Computed values

Crystal, Symmetry, System, Functional, Remark, Result, measured
AlSb (aluminum antimonide), -, -3% uniaxial deformation along [001], PBEsol, -, calculated Eg^dir 1.392 eV, unstrained AlSb (F-43m): smallest direct gap 2.15 eV
In4AlBN6, P3m1, -, PBE, doubtful: the gap is so narrow that the bands may be crossed or inverted, calculated Eg^dir 0.133 eV, -
Mg2CdZnO4, Pm, biaxially strained by -2% in the (001) plane, r2SCAN, -, calculated Eg^dir 1.709 eV, -
Mg3Zn3S5Se, P3m1, -, HSE06@PBE, -, calculated Eg^dir 2.900 eV, -
CdZnSi2O6, C2/c, -, PBE, -, calculated Eg^dir 2.785 eV, -
MgZnO2, P-4m2, at 15 GPa, GW (G0W0@PBEsol), -, calculated Eg^dir 4.075 eV, "MgZnO2 (alloy, P63mc): band gap 4.5 eV (film)"
ZnO (zinc(II) oxide), -, +1% uniaxial deformation along [1-100], HSE06@PBE, -, calculated Eg^dir 2.661 eV, unstrained ZnO (P63mc): band gap 3.37 eV (300 K)
GaAl7N8, P3m1, at the lattice parameters of InAl7N8, PBEsol, -, calculated Eg^dir 3.135 eV, -
Y2In5N7, R-3m, -, WC, -, calculated Eg^dir 0.834 eV, -
SiGeC14, Imm2, biaxially strained by +3% in the (001) plane, HSE06@PBE, -, calculated Eg^dir 2.637 eV, -
HfS2, -, "sheet, on the lattice of HfSe2", HSE06, -, calculated Eg^dir 3.075 eV, -
SnGeSiO6, P2, -, PBE, -, calculated Eg^dir 3.124 eV, -
AlBiFe2O6, R3, at the lattice parameters of ScBiFe2O6, HSE06, -, calculated Eg^dir 2.558 eV; maximum local spin moment 4.142 μ_B, -
Ta3N5, Cmcm, "-3% biaxial strain in the (001) plane, other dimensions held", PBEsol, -, calculated Eg^dir 1.402 eV, -
orthorhombic barium titanium oxide, -, -1.5% uniaxial deformation along [010], GW (G0W0@PBE), -, calculated Eg^dir 3.816 eV, "unstrained BaTiO3 (P4mm): smallest direct gap 3.05 eV (298 K, optical absorption)"
K2BaSi4, Ima2, -, PBE0, -, calculated Eg^dir 2.436 eV, -
CdZn2O3, P3m1, -, PBE0@PBE, -, calculated Eg^dir 2.084 eV, -
Ga3AlP4, Amm2, -, PBE0@PBE, -, calculated Eg^dir 2.916 eV, -
LiAgS, F-43m, -, GW (G0W0@PBE), -, calculated Eg^dir 1.145 eV, -
InAlN2, P3m1, "+4.5% biaxial strain in the (0001) plane, other dimensions held", HSE06@PBE, -, calculated Eg^dir 1.578 eV, "Al0.5In0.5N (alloy, wurtzite, P63mc): optical gap 2.56 eV (film, sputtered on sapphire, degenerate n-type 10^20-10^21 cm-3, Burstein-Moss shifted)"
β-zinc diphosphate, -, -, HSE06, -, calculated Eg^dir 6.070 eV, -
ReSSe, P-1, -, PBE+D3(BJ), -, calculated Eg^dir 1.204 eV, "ReSSe (alloy, P-1): optical gap 1.39 eV (exciton peak in optical absorption)"
Na2ZnSiO4 (sodium zinc orthosilicate), Pc, "+2.4% (001) biaxial strain, out-of-plane dimension fixed", revPBE, -, calculated Eg^dir 3.565 eV, -
ScGa3N4, P-6m2, -, HSEsol, -, calculated Eg^dir 1.974 eV, -